[PET-MAD-S 1.6 (machine-learned potential)] Al2PBi [R-3m], -2.4% biaxial strain in the (0001) plane: energy relative to the unstrained cell = 12.57 meV/atom, mean in-plane stress, positive in tension = -4.184 GPa
[PET-OMat-S (machine-learned potential)] TiCoNi2Al2 [Amm2]: bulk modulus = 157 GPa
[PET-OMat-S (machine-learned potential)] GeSi7C8 [#160]: shear modulus (Hill average) = 177.0 GPa, Young's modulus (Hill average) = 411.4 GPa, elastic constant C11 = 458.3 GPa, elastic constant C12 = 98.54 GPa, elastic constant C13 = 50.40 GPa, elastic constant C33 = 511.4 GPa
[HSE06@PBE] ZrSiC2 [#186]: computed smallest direct gap = 1.656 eV
[PBE+D3(BJ)] SnPtS4 [#12], +3% isotropic strain within the (001) plane (remark: doubtful): static dielectric constant = 15
[DFT-PBE] Sn3Sb5 [#99]: volume = 30 Å³/atom
[rigid-ion Morse (force field)] ScAlO3 [Cm], -2% biaxial strain in the (100) plane: volume = 11 Å³/atom [observed: unstrained ScAlO3 (Pnma): volume = 9.30 Å³/atom (diffraction)]
[LAK] HfTe5, two-dimensional structure (remark: doubtful: it includes the strain energy of another functional's geometry): formation energy = -0.4 eV/atom
[DFT-PBEsol] PdPt2Si3 [#99]: density of states within about 0.4 eV of the Fermi level = 0.169 states/eV per atom
[MACE-MPA-0+D3(BJ) (machine-learned potential)] In2Ga3AlN6 [#8], +1.2% isotropic strain within the (100) plane: volume = 13 Å³/atom
[GFN1-xTB (tight binding)] Ge3Si2 [#166], -1.2% isotropic strain within the (0001) plane: energy relative to the unstrained cell = 3.401 meV/atom, mean in-plane stress, positive in tension = -1.981 GPa
[hybrid DFT (HSE06)] Bi4O4TeSe [#65]: computed smallest direct gap = 1.601 eV
[HSE06@PBE] h-BN [#194], +3% strain along [1-100], no Poisson relaxation: computed band gap = 4.6 eV [observed: unstrained BN (hexagonal, P63/mmc): band gap = 6.4 eV (approximate)]
[MACE-MPA-0 (machine-learned potential)] Zn6Te5S [#157]: bulk modulus = 47 GPa
[WC] Hf4CN [#119]: density of states within about 0.2 eV of the Fermi level = 0.393 states/eV per atom
[DFT-PBEsol] K2NaGaAs2 [#72], -3% isotropic strain within the (001) plane: computed smallest direct gap = 1.024 eV